First-principles data

[DFT (PBE)] ordered Hf0.5Zr0.5C (R-3m): volume = 12.8 Å³/atom
[MACE-MPA-0 (machine-learned potential)] cubic perovskite CaSnO3 (Pm-3m): volume = 13.5 Å³/atom [observed: volume = 12.28 Å³/atom (diffraction)]
[MACE-MPA-0 (machine-learned potential)] Sr2TiSnO6 (I4/m), neutral O vacancy (VO) (4-fold site), 30-atom cell, chemical potentials of the pure elements: formation energy = 4.03 eV
[DFT (r2SCAN)] Au2Ag (P-3m1): formation energy = -0.05 eV per atom
[DFT (PBEsol)] CdInAlO4 (R3m), Sn substituting for Al, 1 in 4: substitution energy = 3.86 eV
[DFT (r2SCAN)] rubidium hexafluoroantimonate (RbSbF6) (R-3), (11-20) surface plane, film thickness 11.6 Å: avg. NN distance r_NN = 2.023 Å, extent of the slab's atomic coordinates along the surface normal = 10.56 Å, minimum distance between any two atoms = 1.884 Å
[WC] TiTaMo2Si8 (C222), neutral Mo vacancy (VMo), cell size N_atoms = 24: density of electronic states g(E) within roughly 0.4 eV on either side of the Fermi level = 0.334 states/eV per atom
[MACE-MPA-0 (machine-learned potential)] Hf2ZrSnSe4Te3S, freestanding sheet (remark: doubtful: the cell and its end members may not have kept one structure): enthalpy of mixing from the two-dimensional end members Hf2Zr2Se4Te3S and Hf2Sn2Se4Te3S of the same structure type = 1.144 meV per atom
[DFT (PBEsol)] 2H-copper(I) aluminate: a = 2.857 Å, lattice constant c = 11.34 Å [observed: a = 2.863, c = 11.314 Å (delafossite, 2H)]
[DFT (PBE)] BaCdAs2O7 (P-1) (remark: doubtful: it includes the strain energy of another functional's geometry): formation energy = -1.62 eV per atom
[DFT (LDA)] SiGe (C2/c): calculated band gap E_g = 0.00 eV [observed: Si0.5Ge0.5 (alloy, amorphous): optical gap = 1.45 eV (film, hydrogenated a-Si,Ge:H, about 50 at.% Ge, glow discharge, Tauc plot)]
[DFT (PBEsol)] lanthanum hexaboride (LaB6) (Pm-3m), (110) surface plane, film thickness 8.8 Å: work function Φ = 5.05 eV [observed: work function = 2.84 eV (single crystal, (110) face, 300 K, field-emission retarding potential)]
[DFT (LDA)] C49 titanium disilicide (Cmcm): volume = 13.7 Å³/atom [observed: TiSi2 (Fddd): volume = 14.14 Å³/atom (diffraction)]
[MACE-MPA-0 (machine-learned potential)] LiTiO2 (P4/mmm): formation energy = -2.71 eV per atom
[optB88-vdW] ordered Zn0.5Hg0.5S (Cm): calculated largest eigenvalue gap in the neighborhood of the Fermi level = 0.515 eV, calculated ε(lowest unoccupied) − ε(highest occupied) = 0.515 eV
[DFT (r2SCAN)] tantalum monocarbide (TaC) (F-43m), (110) surface plane, film thickness 6.8 Å: E_surf = 2.31 J m⁻² [observed: TaC (phase not stated): mean surface energy = 1.29 J/m² (1373 K)]